First-principles data

PET-OMat-S (machine-learned potential) run on Cu2HgPbSe4 (I-42m, No. 121) finished: volume = 26.3 Å³ per atom
LDA run on AlB2-type CaSi2, at 5 GPa finished: volume = 18.1 Å³ per atom [measured: CaSi2 (P-3m1) at ambient pressure: volume = 22.25 Å³/atom (diffraction)]
HSE06 run on ZrIn3 (I4/mmm), -1.2% biaxial strain in the (001) plane finished: volume = 21.9 Å³ per atom
PBEsol run on Ag2CuAsTe4 (I-4, No. 82), -1% biaxial strain in the (110) plane finished: volume = 28.5 Å³ per atom